r2SCAN meta-GGA gives Cu₂YCeSi₂ (P3̄m1) a volume of 19.5 Å³ per atom.
r2SCAN meta-GGA gives SnGaTi₆ (Amm2) a volume of 17.2 Å³ per atom.
r2SCAN+rVV10 predicts that TbCsSiS₄ (P2₁2₁2₁) has a volume of 26.4 Å³ per atom. In experiments on TbCsSiS4 (P212121), the volume is 26.80 Å³/atom (diffraction).
r2SCAN meta-GGA predicts that RhCoTi₂ (P4/mmm) has a volume of 14.1 Å³ per atom.
r2SCAN meta-GGA gives Al₁₅Pt₆Sc₂ (Cmcm) a volume of 16.6 Å³ per atom.
r2SCAN meta-GGA predicts that IrMo₃Ta₄ (Pmmm) has a volume of 16.5 Å³ per atom.
r2SCAN meta-GGA gives Pd₉Mn₂Ta (P4/mmm) a volume of 15.0 Å³ per atom.
r2SCAN+rVV10 predicts that C₁₈H₃₄B₂FeN₂ (P1̄) has a volume of 8.1 Å³ per atom.